First-principles data

At the PBE level, ordered PbS0.5Se0.5 (#123) shows a computed VBM–CBM gap of 0.17 eV. Experimentally, PbS0.5Se0.5 (alloy, Fm-3m) has a band gap of 0.33 eV (300 K).
At the SCAN level, Bi2O2S (I4/mmm) shows a computed VBM–CBM gap of 1.04 eV.
At the PBEsol level, the Co2Ni2Cu(001) surface (#71) (t_film = 18.6 Å) shows a computed VBM–CBM gap of 0.00 eV.
At the rVV10 level, a thin (100)-oriented layer of indium antimonide (thickness ≈ 12 Å) shows a computed VBM–CBM gap of 0.00 eV.
At the r2SCAN+rVV10 level, a thin (001)-oriented layer of MoPt2 (ca. 12 Å thick, outermost platinum exchanged for silver) shows a computed VBM–CBM gap of 0.00 eV.
According to r2SCAN+D3(BJ), trigonal tellurium (#152) has a computed VBM–CBM gap of 0.38 eV. When it is measured, the band gap is 0.33 eV (298 K).
At the RPBE level, zincblende cadmium sulphide shows a computed VBM–CBM gap of 1.21 eV. When it is measured, the band gap is 2.42 eV (sphalerite, 298 K).
At the PBE+D3(BJ) level, a 2D form of Pt4SeS5Te2 shows a computed VBM–CBM gap of 0.36 eV.
At the revPBE level, a thin (001)-oriented layer of Ag2Al3 (slab thickness of about 10 Å, indexed in the ordered cell, Al atoms nearest the surface replaced with In) shows a computed VBM–CBM gap of 0.00 eV.
According to PBE, the ordered Sc0.8In0.2N(001) surface (#87) (t_film = 6.8 Å) has a computed VBM–CBM gap of 1.23 eV.
According to r2SCAN, InBNP (#156) (remark: doubtful: so small a gap may close between the k-points) has a computed VBM–CBM gap of 0.06 eV.
At the r2SCAN+D4 level, the ordered In0.5Al0.5N(11-20) surface (#166) (t_film = 6.2 Å) shows a computed VBM–CBM gap of 0.00 eV. When In0.5Al0.5N (alloy, wurtzite, P63mc) is measured, the optical gap is 2.56 eV (film, sputtered on sapphire, degenerate n-type 10^20-10^21 cm-3, Burstein-Moss shifted).
According to PBEsol, ferroelectric LiTaO3 (R3c) (remark: doubtful) has a computed VBM–CBM gap of 3.70 eV. In the lab, it shows a band gap of 4.7 eV.
At the PBEsol level, the (110) surface of chalcopyrite CuAlS2 (I-42d) (5.7 Å film) shows a computed VBM–CBM gap of 1.12 eV. Experimentally, bulk CuAlS2 (I-42d) has a band gap of 3.5 eV (optical absorption and thermoreflectance).
According to PBEsol, Co2Ni2PtCuAl6 (Pmm2) has a computed VBM–CBM gap of 0.00 eV.
According to r2SCAN, Sc2InN3 (P21/m) has a computed VBM–CBM gap of 1.65 eV.